gallium tantalum carbide (GaTaC2) [P63mc] by PBE -> calculated density 8.169 g/cc, average nearest-neighbor distance ⟨dNN⟩ 2.035 Å, lattice parameter a 3.439 Å, unit-cell edge length c 10.90 Å, average nearest-neighbor distance at the 4-coordinate Ta site 2.064 Å
alpha-GaPO4 by PBE -> calculated density 3.369 g/cc, average nearest-neighbor distance ⟨dNN⟩ 1.599 Å, lattice parameter a 4.999 Å, unit-cell edge length c 11.25 Å, average nearest-neighbor distance at the 4-coordinate P site 1.550 Å; vs experimental value: density 3.567 g/cm³ (trigonal), a = 4.873, c = 11.032 Å (173 K, diffraction)
Mo-Al compound Mo3Al5 [Pmmm] by PBEsol -> calculated density 5.901 g/cc, average nearest-neighbor distance ⟨dNN⟩ 2.650 Å, lattice parameter a 3.564 Å, b 4.130 Å, unit-cell edge length c 8.082 Å, average nearest-neighbor distance at the 12-coordinate Mo site 2.779 Å
ordered In0.375Ga0.625As [P3m1] by PBE -> calculated density 5.165 g/cc, average nearest-neighbor distance ⟨dNN⟩ 2.535 Å, lattice parameter a 4.171 Å, unit-cell edge length c 27.58 Å, average nearest-neighbor distance at the 4-coordinate As site 2.566 Å